zinc blende ZnTe, +3.6% biaxial strain in the (001) plane / LDA / calculated band gap Eg 1.00 eV [experiment: unstrained ZnTe (F-43m): band gap 2.26 eV]
CuPt-ordered Ga₀.₅Al₀.₅As, -0.75% uniaxial strain along [0001] / HSE03 / calculated band gap Eg 1.64 eV
CdHgZnS₃ (space group P3m1) / HSE06@PBE / calculated band gap Eg 1.51 eV
ordered In₀.₆₂₅Ga₀.₃₇₅Se (space group C2) / AM05 / calculated band gap Eg 0.55 eV
barium antimonate (space group P3̄1m), on the lattice of SrSb2O6 / PBE0@PBE / calculated band gap Eg 5.38 eV
ordered Hf₀.₇₅Zr₀.₂₅O₂ (space group P4̄2m) / HSE06@PBE / calculated band gap Eg 6.41 eV
LaTaN₂O (space group Fmmm), -1% uniaxial strain along [010] / HSE06@PBE / calculated band gap Eg 1.90 eV [experiment: unstrained LaTaN2O (alloy, C2/m): band gap 1.9 eV (optical measurement)]
SrTiGeO₅ (space group P2₁/c), +2.4% biaxial strain in the (001) plane, other dimensions held / PBEsol / calculated band gap Eg 2.82 eV
ordered Hf₀.₂₅Zr₀.₇₅O₂ (space group P2) / HSE06 / calculated band gap Eg 6.08 eV
ordered GeS₀.₅Se₀.₅ (space group P2₁/m), +1.2% biaxial strain in the (001) plane / PW91 / calculated band gap Eg 1.08 eV [experiment: unstrained GeS0.5Se0.5 (alloy, Pnma): band gap 1.28 eV (optical absorption)]
TaAsO (space group P2₁/c) / LDA / calculated band gap Eg 0.00 eV
CuAlCr₂Se₆ (space group R3) / HSE06 / calculated band gap Eg 0.00 eV
beryllium chloride (space group Fm3̄m) / HSE06@PBE / calculated band gap Eg 3.18 eV
PbSnTe₂ (space group Pmma), +0.5% biaxial strain in the (001) plane / optB88-vdW / calculated band gap Eg 0.00 eV
MgPbO₂ (space group P4/nmm) / HSE06@PBE / calculated band gap Eg 2.81 eV
calcite-type sodium nitrate, at 4 GPa / r2SCAN / calculated band gap Eg 3.63 eV
K2NaAsCl6 (space group Fm-3m), at 1 GPa / PBE / calculated band gap Eg 3.03 eV
gallium(II) sulfide (space group R3̄m), -3% uniaxial strain along [1-100], other dimensions held / HSE06@PBE / calculated band gap Eg 2.20 eV [experiment: GaS (3-layer polytype, R-3m): band gap 2.55 eV (film, room-temperature photoluminescence)]
α-manganese sulfide / revPBE (remark: not the ground state) / calculated band gap Eg 0.00 eV
triclinic magnesium pyroborate / RPBE+D3 / calculated band gap Eg 5.34 eV
C15 ZrMo₂ (space group Fd3̄m), -1.6% uniaxial strain along [110] / r2SCAN / calculated band gap Eg 0.00 eV [experiment: unstrained ZrMo2 (Laves, Fd-3m): band gap 0 eV (a metal, no gap)]
ordered SnSe₀.₇₅S₁.₂₅ (space group Cm), +2.25% biaxial strain in the (001) plane / PBE+D3(BJ) / calculated band gap Eg 0.67 eV [experiment: unstrained SnSe0.75S1.25 (alloy, P-3m1): optical gap 1.71 eV (300 K, piezoreflectance)]
V3PdCu3Mg (space group P4mm), -2.4% biaxial strain in the (001) plane / PBE / calculated band gap Eg 0.00 eV
HfRuN₂ (space group P6̄m2) / MS2 / calculated band gap Eg 0.00 eV
rock salt cadmium telluride / PBEsol / calculated band gap Eg 0.00 eV [experiment: CdTe (F-43m): band gap 1.5 eV (bulk)]
Sr₂HfPbO₆ (space group P4/mmm), on the lattice of Sr2HfTiO6 / TPSS (remark: doubtful: the pseudopotential, basis or grid may have caused an error) / calculated band gap Eg 1.88 eV
Si₂As₂O (space group Cmc2₁) / HSE06@PBE / calculated band gap Eg 1.66 eV
ordered KTa₀.₅Nb₀.₅O₃ (space group P4mm) / PBE0@PBE / calculated band gap Eg 4.15 eV [experiment: KTa0.5Nb0.5O3 (alloy): band gap 3.6 eV]
beta-germanium nitride, started as P63/m / HSE06@PBE / calculated band gap Eg 3.42 eV
Hg2STe (space group P-4m2) / PBEsol0 / calculated band gap Eg 0.57 eV
KScF4 (space group I-4m2) / PBE / calculated band gap Eg 6.13 eV
ordered In₂Si₀.₅Ge₁.₅O₇ (space group R3̄m), -3% uniaxial strain along [1-100] / HSE06@PBE / calculated band gap Eg 2.86 eV